DFT results

Formula	Symmetry	Functional	Result	measured
Mn2Sb2Te5	P-3m1	r²SCAN+rVV10	ρ 5.74 g cm⁻³; ΔE vs. competing phases 16 meV atom⁻¹; crystal binding energy relative to isolated atoms 3.09 eV atom⁻¹	-
triclinic (H3O)H2SO4(HSO4)·H2O	No. 1	DFT-r2SCAN	atomic volume 10.2 Å^3/atom	H4SO5 (P21/c): volume = 9.63 Å³/atom (160 K, diffraction)